{"compound": "trigonal MnPtTe2", "space_group": "P-3m1", "system": "uniaxial strain ∥ [11-20]: -0.75%", "method": "DFT (PBE)", "V/N [A^3/atom]": 22.1}
{"compound": "rutile NbO2", "space_group": "P42/mnm", "method": "RPBE", "DOS at the Fermi level [states/eV per atom]": 0.526}
{"compound": "tetragonal gold(I) chloride", "space_group": "P4_2/ncm", "method": "LDA (VWN)", "mh* (harmonic average over directions) [m₀]": 0.688}
{"compound": "rhombohedral Pb5C4Ge", "space_group": "R3m", "method": "PET-MAD-S 1.6 (machine-learned potential)", "remark": "without LO-TO splitting", "highest-frequency Γ mode without LO–TO splitting [cm^-1]": 489}
{"compound": "LuLaTa2O8", "space_group": "P2", "method": "DFT (PBE)", "V/N [A^3/atom]": 13.2}
{"compound": "MoSe2", "system": "sheet, on the lattice of MoS2", "method": "DFT (PBEsol)", "electron affinity (EA) [eV]": 3.84}
{"compound": "tetragonal YMnSi", "space_group": "P4/nmm", "method": "RPBE", "electronic density of states near the Fermi level (within about 0.2 eV) [states/eV per atom]": 0.664, "DOS spin polarization near EF [%]": -46.33, "largest atomic spin magnetic moment [μ_B]": 2.313}
{"compound": "trigonal Sn2SSe", "space_group": "P3m1", "system": "at the lattice parameters of Pb2SSe", "method": "WC", "electronic density of states near the Fermi level (within about 0.2 eV) [states/eV per atom]": 0.094}
{"compound": "rhombohedral Ag3CuI4", "space_group": "R-3m", "method": "PET-OMAD-S (machine-learned potential)", "elastic constant C11 [GPa]": 45.84, "elastic constant C12 [GPa]": 52.45, "elastic constant C13 [GPa]": 38.02, "elastic constant C33 [GPa]": 61.22, "elastic constant C44 [GPa]": 16.47}
{"compound": "rhombohedral ReSTe", "space_group": "R3m", "method": "r2SCAN+rVV10", "bulk modulus B [GPa]": 46}
{"compound": "monoclinic MgZn3S4", "space_group": "Cm", "method": "MACE-MPA-0 (machine-learned potential)", "V/N [A^3/atom]": 21.0}
{"compound": "hexagonal titanium nitride", "space_group": "P6_3/mmc", "system": "at the lattice parameters of ZrN", "method": "MACE-MPA-0 (machine-learned potential)", "G_VRH [GPa]": 36.11, "VRH Young's modulus [GPa]": 92.03, "elastic constant C11 [GPa]": 145.0, "elastic constant C12 [GPa]": 84.86, "elastic constant C13 [GPa]": -39.35, "elastic constant C33 [GPa]": 310.7, "experiment": "unstrained TiN (Fm-3m): shear modulus = 210 GPa (polycrystal, 298 K), Young's modulus = 450 GPa (298 K)"}
{"compound": "cubic SFMO", "system": "under an applied pressure of 2 GPa", "method": "vdW-DF-cx", "electronic density of states near the Fermi level (within about 0.2 eV) [states/eV per atom]": 0.179, "DOS spin polarization near EF [%]": -82.53, "largest atomic spin magnetic moment [μ_B]": 3.706}
{"compound": "trigonal sulfur", "space_group": "P3_121", "system": "biaxially strained by +2.4% in the (11-20) plane", "method": "r2SCAN+D4", "strain energy [meV atom⁻¹]": 6.281, "mean in-plane stress σ∥ (positive = tensile) [GPa]": 1.635}
{"compound": "cubic Mg2ZrTiO6", "space_group": "Fm-3m", "method": "DFT (r2SCAN)", "remark": "doubtful", "mh* (harmonic average over directions) [m₀]": 1.503}
{"compound": "tetragonal InAlSb2", "space_group": "P-4m2", "system": "biaxially strained by -1.5% in the (001) plane", "method": "GW (G0W0@PBE)", "calculated electronic band gap [eV]": 0.85}
{"compound": "K2NiSi2O6", "space_group": "Fdd2", "method": "PBE+U", "largest atomic spin magnetic moment [μ_B]": 1.800}
{"compound": "monoclinic B6N5P", "space_group": "Cm", "system": "biaxially strained by -1% in the (010) plane", "method": "r2SCAN+D3(BJ)-ATM", "V/N [A^3/atom]": 6.7}
{"compound": "rhombohedral In3Ga2Al2P7", "space_group": "R3m", "method": "DFT-LDA", "me* [m₀]": 0.12}
{"compound": "orthorhombic CaIrS2O", "space_group": "Cmcm", "system": "under an applied pressure of 7.5 GPa", "method": "DFT (r2SCAN)", "calculated electronic band gap [eV]": 0.00}
{"compound": "orthorhombic Ge2Si", "space_group": "Imma", "method": "DFT (PBEsol)", "V/N [A^3/atom]": 21.8}
{"compound": "trigonal In2NP", "space_group": "P3m1", "method": "DFT (r2SCAN)", "density ρ [g/cm^3]": 5.591, "mean nearest-neighbor separation [Å]": 2.276, "unit-cell parameter a [Å]": 3.842, "c [Å]": 6.378, "average distance from the In site to its first coordination shell [Å]": 2.264}
{"compound": "Mg2CdZnS4", "space_group": "Cm", "method": "PBEsol+D3(BJ)", "V/N [A^3/atom]": 22.0}
{"compound": "Pb2AlBiO6", "space_group": "Fm-3m", "method": "GLLB-SC", "remark": "doubtful: the differences between the cells may be largely numerical noise or rounding", "mh* (harmonic average over directions) [m₀]": 0.742}
{"compound": "hexagonal scandium nitride", "space_group": "P6_3mc", "system": "at the lattice parameters of InN", "method": "DFT-LDA", "calculated electronic band gap [eV]": 2.72, "experiment": "unstrained ScN (Fm-3m): band gap = 0.9 eV"}
{"compound": "antifluorite sodium oxide", "method": "DFT-LDA", "bulk modulus B [GPa]": 58, "experiment": "bulk modulus = 55.6 GPa (synchrotron powder X-ray diffraction in a diamond anvil cell)"}
{"compound": "chalcopyrite magnesium silicon arsenide", "method": "DFT (PBEsol)", "density ρ [g/cm^3]": 3.590, "mean nearest-neighbor separation [Å]": 2.425, "unit-cell parameter a [Å]": 5.936, "c [Å]": 10.62, "⟨dNN⟩ (As site, 2-fold coordination) [Å]": 2.361, "experiment": "a = 5.908, c = 10.6 Å"}
{"compound": "monoclinic LuScSi2O7", "space_group": "C2", "system": "biaxially strained by +2.4% in the (100) plane", "method": "DFT (PBEsol)", "calculated direct gap Eg,dir [eV]": 4.634}
{"compound": "rhombohedral CdZnSi2O6", "space_group": "R3", "system": "biaxially strained by +3% in the (0001) plane", "method": "GLLB-SC", "remark": "doubtful", "mh* (harmonic average over directions) [m₀]": 3.708}
{"compound": "RuNiAl2", "space_group": "P4/mmm", "system": "+1.6% uniaxial strain along [001]", "method": "DFT (PBE)", "average Poisson strain [%]": -0.442}
{"compound": "α-germanium", "method": "DFT (PBE)", "V/N [A^3/atom]": 24.0, "experiment": "volume = 22.63 Å³/atom (diffraction)"}
{"compound": "tetragonal FePt3", "space_group": "P4/mmm", "system": "biaxially strained by +0.5% in the (001) plane", "method": "SevenNet-l3i5 (machine-learned potential)", "strain energy [meV atom⁻¹]": 0.772, "mean in-plane stress σ∥ (positive = tensile) [GPa]": 1.634}